GeSi2N4 (space group Cc), neutral Ge-on-Si antisite (site 2 of 2), 28-atom cell by PBE => calculated widest gap near the Fermi level 3.334 eV, calculated gap between filled and empty levels 3.334 eV
Li4Ag2PbBi (space group R3m), (11-20)-oriented surface, 11.8 Å thin film by PBEsol => work function 4.01 eV
BaSi (space group Cmcm) by PBEsol => lattice constant a 4.975 Å, lattice constant b 11.95 Å, lattice constant c 4.089 Å, density 4.521 g/cm³, mean distance to the nearest neighbour 2.920 Å, shortest distance between two atoms 2.472 Å; vs experimental value: a = 5.028, b = 11.929, c = 4.131 Å (diffraction, on the paper's own axes), density = 4.433 g/cm³ (X-ray)
In3Al2P5 (space group R3m) by PET-OMat-S (machine-learned potential) => bulk modulus 67 GPa
delta-GaSe (space group P63mc), sheet, 2 layers by rev-vdW-DF2 => hole mass (harmonic mean over directions) 2.040 m_e
orthorhombic CoTe2 (space group Pnnm) by PBE => density of states within about 0.2 eV of the Fermi level 0.755 states/eV per atom, spin polarisation near the Fermi level -7.63 %, largest spin moment on one atom 0.522 μB
TaTe2 (space group P63/mmc), Se substituting for Te, on 1 of 16 sublattice sites by LDA (remark: doubtful: the cells may differ in a second way, such as a distortion that only some of them made, so their differences needn't come from the stated change) => density of states within about 0.4 eV of the Fermi level 0.605 states/eV per atom
Ti2NbN3 (space group I4/mmm), (001) surface, 19.2 Å film by PBEsol => density of states within about 0.2 eV of the Fermi level 0.426 states/eV per atom